First-principles data

crystal & space group & system & theory & remark & result & observed \\
\hline
TiTa2Mo5 & I4/mmm & - & EAM (force field) & - & isotropic shear modulus μ (Hill approximation) 96.29 GPa; Young's modulus (Voigt–Reuss–Hill average) 252.6 GPa; c11 343.8 GPa; c12 164.6 GPa; c13 166.5 GPa; c33 328.5 GPa & - \\
orthorhombic tungsten phosphide & - & biaxial ε∥ = +1.5%, (001) plane & WC & - & calculated E_gap 0.00 eV & unstrained WP (B31, Pnma): band gap = 0 eV (a metal, no gap) \\
1T-hafnium ditelluride & P-3m1 & pressurized to 0.5 GPa & LDA & - & frequency of the lowest Γ-point optical mode (negative values denote imaginary frequencies) 106.8 cm-1 & - \\
SrPt2ZnIn & I-4m2 & - & PBEsol & - & c33 158.8 GPa; c44 26.92 GPa; direction-averaged Drude plasma frequency 5.559 eV; unscreened plasma energy in the basal plane 5.473 eV; unscreened plasma frequency along c 5.727 eV; orientationally averaged ρλ figure of merit 13.10 10⁻¹⁶ Ω m² & - \\
La2AgPt5Al4 & Cmmm & - & PET-OMat-S (machine-learned potential) & - & isotropic shear modulus μ (Hill approximation) 59.63 GPa; Young's modulus (Voigt–Reuss–Hill average) 154.8 GPa; largest normal-mode wavenumber at the simulation cell's Brillouin-zone center 368.9 cm-1; energy of mixing ΔE_mix (reference states: LaAg3Al2 and LaPt3Al2, both in space group P6/mmm) 0.537 meV/atom; ν_VRH 0.298; longitudinal sound speed in the polycrystalline material 4.378 km s⁻¹ & - \\
In2Ga3P3Se3 & Pmm2 & - & r²SCAN & - & mean atomic volume 24.3 Å³/atom & - \\
LuBiO4 & C2/c & at the lattice parameters of ScBiO4 & r²SCAN & without LO-TO splitting & top zone-centre optical mode 692 cm-1 & - \\
Mg2SeTe & P3m1 & -1.5% biaxial strain in the (0001) plane & r²SCAN & - & a 4.325 Å; lattice constant c 7.226 Å; mass density 3.620 g/cm^3; mean nearest-neighbour distance 2.620 Å; minimum first-shell distance around Te 2.729 Å; largest Te–ligand distance in the first coordination shell 2.794 Å & - \\
niobium mononitride (NbN) & P-62m & - & HISS & - & mean density of states in a window of roughly ±0.4 eV centred on EF 0.090 states/eV per atom; largest normal-mode wavenumber at the simulation cell's Brillouin-zone center 702.5 cm-1 & - \\
SrAg5 & P6/mmm & on the lattice of SrMg5 & HISS & - & mean density of states in a window of roughly ±0.2 eV centred on EF 0.407 states/eV per atom & - \\
LaAlSeS & Pm & - & PET-MAD-S 1.6+D3(BJ) (machine-learned potential) & - & Debye temperature derived from elastic moduli 321.0 K & - \\
Ru4SnN2O & P-6m2 & - & OFR2 & - & mean atomic volume 12.0 Å³/atom & - \\
Cu2Tl2Se3S & C2 & pressurized to 4 GPa & PBEsol & - & frequency of the lowest Γ-point optical mode (negative values denote imaginary frequencies) 39.96 cm-1 & - \\
BaCu2GeS3Se & P1 & - & HSE06 & - & calculated direct gap Eg,dir 1.893 eV & - \\
Cs2RbTlCl4 & I4/mmm & - & HSE06 & - & calculated E_gap 4.94 eV & - \\
W3Hg & Pm-3n & at the lattice parameters of Ta3Hg & LDA & - & mean density of states in a window of roughly ±0.2 eV centred on EF 0.437 states/eV per atom & - \\
MgCd3S2Se2 & Fmm2 & - & B3PW91 & - & calculated direct gap Eg,dir 2.523 eV & - \\
BiGaO3 & Cm & biaxial ε∥ = +2%, (001) plane & LDA & - & calculated direct gap Eg,dir 3.206 eV & - \\
BaLiCuSi & R3m & - & PET-MAD-S 1.6 (machine-learned potential) & - & frequency of the lowest Γ-point optical mode (negative values denote imaginary frequencies) 76.77 cm-1 & - \\
MoP & P63/mmc & - & MS1 & - & mean atomic volume 14.4 Å³/atom & MoP (P-6m2): volume = 14.35 Å³/atom (diffraction) \\
HfZrV2Ge2 & I4mm & - & HISS & - & c33 340.8 GPa; c44 113.9 GPa; ν_VRH 0.264 & - \\
Ti2MoCu & P4/mmm & at the lattice parameters of Ti2MoAl & PBEsol & - & ρab (phonon-limited, 300 K) 35.26 μΩ cm; c-axis resistivity due to electron-phonon scattering at 300 K 30.14 μΩ cm; λe-ph 0.604; mean free path le of conduction electrons at 300 K 3.114 nm & - \\
Cd3STe2 & Imm2 & biaxial ε∥ = -3%, (001) plane & PBEsol+D4+SOC & - & frequency of the lowest Γ-point optical mode (negative values denote imaginary frequencies) 28.18 cm-1 & - \\
Ca2SiGeO6 & Pmc21 & - & G0W0+BSE & - & n(589 nm) with excitonic effects 1.778 & - \\